Simulation summary

Fe8AsS7 in P4mm, tetragonal was studied in a Pourbaix diagram (r2SCAN, with tabulated energies of ions and oxides), where its largest share of its atoms other than O and H that dissolve or leave as gas at pH 0 from −0.2 to 0.2 V equals 100 %, its volume of the solids with oxygen that it turns into where it is least stable at pH 0 from −0.2 to 0.2 V, over its own equals 0.00 and its largest driving force to decompose in water at pH 0 from −0.2 to 0.2 V equals 0.51 eV per atom.